Calculated properties

ZrPtZnIn [Imm2] by r2SCAN meta-GGA => V/N 17.9 Å^3/atom
monoclinic zinc molybdate by r2SCAN meta-GGA => V/N 10.9 Å^3/atom [measured: ZnMoO4 (P-1): volume 14.27 Å³/atom (diffraction)]
Ta₅Ru₃ [P4/mmm, #123] by MACE-MPA-0 (machine-learned potential) => V/N 16.4 Å^3/atom
GaSnSe₃ [P3̄1m, #162], +0.75% equibiaxial strain in (0001) by r2SCAN+rVV10 => V/N 26.1 Å^3/atom